r2SCAN+rVV10 predicts that a neutral Cd vacancy in MgHg2CdSe4 (space group I-42m) (Cd-rich) has a formation energy E_f of 3.18 eV.

r2SCAN+U gives Mg3MnO4 (space group C2/m) a ΔE_f of -2.76 eV per atom.

HSE06 predicts that Mn2TaSe6 (space group C2/m) has a theoretical VBM–CBM gap of 0.00 eV.

r2SCAN gives BaLaAlO4 (space group P212121) a position of the hole polaron level relative to the valence band edge of 2.17 eV and a self-trapping energy of the hole polaron of 0.714 eV.

r2SCAN+rVV10 predicts that α-Si3N4 (space group P31c) has a modulus of elasticity in shear of 144 GPa and an E-modulus of 360 GPa. In the lab, it shows a Young's modulus of 320 GPa (α, ceramic). In the lab, Si3N4 (phase not stated) shows a shear modulus of 121.4 GPa (ceramic, ultrasonic sound velocity).

r2SCAN gives Ni4Os3 (space group I4/mmm) (remark: the magnetic order is undecided) a maximum on-site magnetic moment of 0.37 μB, a volume magnetization μ_0M of 0.00 T, an absolute DOS spin polarization at E_F of 0.00 % and a lowest energy among non-FM spin configurations, referenced to FM of -1 meV per magnetic atom.

r2SCAN predicts that a (0 0 1) slab of SrMgNi2 (space group Pmma) (ISPIN = 1) has a work function φ of 3.17 eV.

r2SCAN+rVV10 gives a (1 1 3) slab of HfCuSi2 (space group P4/nmm) a work function φ of 4.19 eV.

r2SCAN gives EuMg2As2 (space group P-3m1) (remark: the magnetic order is undecided) a maximum on-site magnetic moment of 6.86 μB, a volume magnetization μ_0M of 0.67 T, an absolute DOS spin polarization at E_F of 100 % and a lowest energy among non-FM spin configurations, referenced to FM of 0.0 meV per magnetic atom.

HSE06 gives Cu2MgSiSe3S (space group Cm) a theoretical VBM–CBM gap of 2.23 eV.

HSE06 predicts that Ag2NiF4 (space group P2_1/c) has a theoretical smallest direct gap of 2.81 eV and a theoretical fundamental gap including spin–orbit effects of 2.59 eV.

r2SCAN+U gives the (12-1) surface of BaCaFeF7 (space group P21/c) (remark: perhaps lowered by a distortion) a specific surface energy of 0.43 J m⁻².

a Pourbaix diagram (r2SCAN, with tabulated energies of ions and oxides) gives Zr2Mo2C3 (space group C2/m) (pH: 0) a Pourbaix decomposition energy at pH 0 and 0.3 V of 2.21 eV per atom, a proportion of atoms other than O and H forming aqueous or gaseous species at 0.3 V and pH 0 of 71 % and a PBR based on oxygen-containing solid products (pH 0, 0.3 V) of 0.8.

r2SCAN gives BaSr4Au2O8 (space group I4/mmm) (temperature: 300, carriers: electrons, doping: 19) an n-type power factor anisotropy at room temperature (AMSET, best-axis peak over worst-axis value at the same doping) of 3.0, a ZT at optimal n-type doping (T = 300 K, assumed κ_L) of 0.11, a conduction-band deformation potential of 1.3 eV, an electronic dielectric constant supplied to AMSET of 4.4, a DC dielectric constant specified in the AMSET settings of 13.1 and an effective polar-optical-phonon (POP) energy of 39 meV.

r2SCAN+rVV10 gives Mg4Se3S (space group Pmm2) a magnetic moment of 0.00 μB/atom.

r2SCAN gives RbBi4Cu3W8O32 (space group P-1) a crystal density of 7.79 g/cm³, an energy above the lowest-energy combination of other phases of 64 meV per atom and a cohesive energy (E_coh) of 5.59 eV per atom.